Computed values

ordered ZnS0.5Se0.5 (space group P3m1) (+0.5% (0001) biaxial strain) was studied in PBE, where its V/N equals 22.0 A^3/atom.

ordered Hf0.6Ti0.4N (space group R-3m) was studied in PET-OMAD-S (machine-learned potential), where its V/N equals 10.6 A^3/atom.

Within GFN1-xTB (tight binding), AlB7As8 (space group Imm2) (remark: doubtful: it relaxed to a cell whose proportions differ from the given one's by over 8%) is found to have a V/N of 16.6 A^3/atom.

Sn4Ge3 (space group C2/m) (-1.2% (010) biaxial strain) was studied in PBE, where its V/N equals 25.2 A^3/atom.

Within rigid-ion Morse (force field), Sn3SiO8 (space group Cmmm) (+2% uniaxial strain along [001]) is found to have a V/N of 11.1 A^3/atom.

Within PBE, half-Heusler yttrium platinum bismuthide is found to have a V/N of 25.6 A^3/atom.

nickel iodide (space group C2/m) was studied in rVV10, where its V/N equals 29.6 A^3/atom.

Within MACE-MPA-0 (machine-learned potential), Ag2CuAl (space group I-4m2) is found to have a V/N of 15.6 A^3/atom.

Experimentally, unstrained NaBr (Fm-3m) has a volume of 26.65 Å³/atom (305 K, diffraction). Within r2SCAN+D3(BJ), rock salt sodium bromide (-1.5% (111) biaxial strain) is found to have a V/N of 25.2 A^3/atom.

In the lab, MgNaAs (P4/nmm) shows a volume of 23.26 Å³/atom (diffraction). Within PBEsol, MgNaAs (space group P4/nmm) is found to have a V/N of 22.7 A^3/atom.

Within LDA, AlBN2 (space group R3m) (+0.5% uniaxial strain parallel to [0001]) is found to have a V/N of 8.0 A^3/atom.

HfGeSi4N8 (space group I-4) (+1.5% uniaxial strain along [001]) was studied in PET-MAD-S 1.6 (machine-learned potential), where its V/N equals 10.7 A^3/atom.

Within SevenNet-l3i5 (machine-learned potential), PbTiBa2O6 (space group Fm-3m) is found to have a V/N of 14.7 A^3/atom.

GaMn3 (space group Pm) (+0.75% (001) biaxial strain) was studied in PBEsol, where its V/N equals 11.9 A^3/atom.

In experiments on unstrained Au2P3 (C2/m), the volume is 18.77 Å³/atom (diffraction). Within PET-OMat-S (machine-learned potential), Au2P3 (space group C2/m) (+4.5% uniaxial strain parallel to [001]) is found to have a V/N of 19.7 A^3/atom.

InCu2ScO4 (space group C2/m) (+3% uniaxial strain parallel to [001]) was studied in PBEsol, where its V/N equals 13.4 A^3/atom.

When unstrained Si2N2O (Cmc21) is measured, the volume is 11.76 Å³/atom (diffraction). sinoite (disilicon dinitride oxide) (+1.2% uniaxial strain parallel to [010]) was studied in PET-OMat-S (machine-learned potential), where its V/N equals 12.3 A^3/atom.

Within r²SCAN, YSc2BAs4 (space group Pmmm) (under an applied pressure of 5 GPa) is found to have a V/N of 19.0 A^3/atom.

Within GFN1-xTB (tight binding), WSSe (space group P-6m2) is found to have a V/N of 17.9 A^3/atom.

TiSnBa2O6 (space group Fm-3m) (+1% uniaxial strain parallel to [001]) was studied in rigid-ion Morse (force field), where its V/N equals 13.4 A^3/atom.

In experiments on Li3NbO4 (C2/m), the volume is 9.48 Å³/atom (300 K, diffraction). lithium orthoniobate (space group Pnma) was studied in PET-OMat-S+D3(BJ) (machine-learned potential), where its V/N equals 11.5 A^3/atom.

Within SevenNet-0 (machine-learned potential), CsSc3Au2Te6 (space group C2/m) (+1.5% uniaxial strain along [010]) is found to have a V/N of 31.6 A^3/atom.

B20 CoSi (space group P213) was studied in GFN1-xTB (tight binding), where its V/N equals 11.5 A^3/atom.

Al5In2 (space group I4/mmm) was studied in PBE, where its V/N equals 19.8 A^3/atom.

ordered Mg0.5Cd0.5BC (space group Pmm2) was studied in PBEsol, where its V/N equals 11.2 A^3/atom.

In experiments on HfO2 (P21/c), the volume is 11.53 Å³/atom (diffraction). ferroelectric orthorhombic hafnium oxide was studied in PBEsol, where its V/N equals 10.9 A^3/atom.

TiSiC2 (space group P6_3mc) (-1.5% uniaxial strain parallel to [0001]) was studied in PET-OMat-S (machine-learned potential), where its V/N equals 11.8 A^3/atom.

YbSnWO6 (space group P4mm) (at 3 GPa) was studied in r²SCAN, where its V/N equals 13.2 A^3/atom.

When unstrained TiRu (Pm-3m) is measured, the volume is 14.42 Å³/atom (diffraction). Within PBEsol, B2 TiRu (space group Pm-3m) (-0.8% biaxial strain in the (110) plane) is found to have a V/N of 14.0 A^3/atom.

chalcopyrite cadmium germanium arsenide (space group I-42d) (-0.75% (001) biaxial strain) was studied in SCAN, where its V/N equals 25.0 A^3/atom.

SnPb (space group P4/mmm) was studied in r²SCAN, where its V/N equals 31.0 A^3/atom.

Within SevenNet-l3i5 (machine-learned potential), Sc2YN3 (space group Immm) (+0.5% uniaxial strain parallel to [100]) is found to have a V/N of 12.7 A^3/atom.